First-principles data

Crystal	Space group	Case	Functional	Calculated band gap Eg [eV]	measured
(001) PdNi5Al6 surface	C2/m	6.1 Å film	BLYP	0.00	-
1T-tin diselenide	-	-	HSE06@PBE	0.92	band gap = 1.02 eV
ordered In1.5Ga0.5O3	R3	-	r2SCAN+D4	1.75	-
ordered BiSbSe0.5Te2.5	Cm	free-standing 2D crystal, 1 layer	optB86b-vdW	0.72	-
(100) Zn3S2Se surface	Imm2	3.8 Å film	HSE06@PBE	3.90	-
moncheite (platinum ditelluride)	-	(11-20)-oriented surface, 8.1 Å film	LDA	0.00	PtTe2 (1T monolayer, P-3m1): band gap = 0.51 eV (monolayer, film, scanning tunneling spectroscopy)
Li4TaBiNbVO12	R3	-	PBEsol	1.63	-
(010) Pb3S2Se surface	Immm	12.0 Å film	HSEsol	1.52	-
(100) manganese phosphide surface	Pnma	10.3 Å film	PBEsol	0.00	bulk MnP (Pnma): band gap = 0 eV (a metal, no gap)
MoSeTe	P-3m1	free-standing 2D crystal, 1 layer	PBE+D2	1.32	-
ordered ZnSn0.25Si0.25Ge0.5N2	P1	-	PBE0@PBE	3.74	-
(11-20) α-germanium telluride surface	R3m	12.5 Å film	PBEsol	0.54	bulk GeTe (R3m): optical gap = 0.5 eV
diamond cubic silicon	Fd-3m	-	optB88-vdW	0.71	band gap = 1.1 eV (bulk)
ordered Sr0.5Ca0.5TiO3	I-42m	-	PBEsol	2.23	-
stishovite (SiO2)	P42/mnm	-	HSE06@PBE	7.24	optical gap = 8.75 eV (single crystal, 290 K, optical absorption threshold)
lithium hydroxide	P4/nmm	-	r2SCAN+D4	5.03	-
ordered In0.75Ga0.25As0.5P0.5	Amm2	-	r2SCAN	0.50	-
Zr2AlC MAX phase	P63/mmc	(11-20) surface, 6.6 Å film	PBEsol	0.00	-
ordered In0.75Al0.25P	Cm	-	PBE	1.00	In0.75Al0.25P (alloy, P63mc): band gap = 2.05 eV (nanostructure, 300 K, cathodoluminescence)
Ag6NbVO8	C2	-	HSE06	2.03	-
ordered ScAuSn0.75Ge0.25	P-43m	-	HSE06	0.37	-
WMoSe4	Pmmn	-	HSE06@PBE	1.24	Mo0.5W0.5Se2 (monolayer, P63/mmc): optical gap = 1.65 eV (monolayer, 12 K, photoluminescence)
Hf2ZrS4Se2	C2/m	sheet, 2 layers	PBE+D3(BJ)	0.70	-
(11-20) HgTiN2 surface	P3m1	3.4 Å film	HSE06	2.68	-